First-principles data

Crystal  Space group  observed  Functional  Calculated band gap [eV]
orthorhombic InBa2SbSe5  Cmc21, orthorhombic  optical gap = 1.92 eV (at an unstated temperature)  LAK  1.34
tetragonal potassium azide  -  -  PBE0  6.28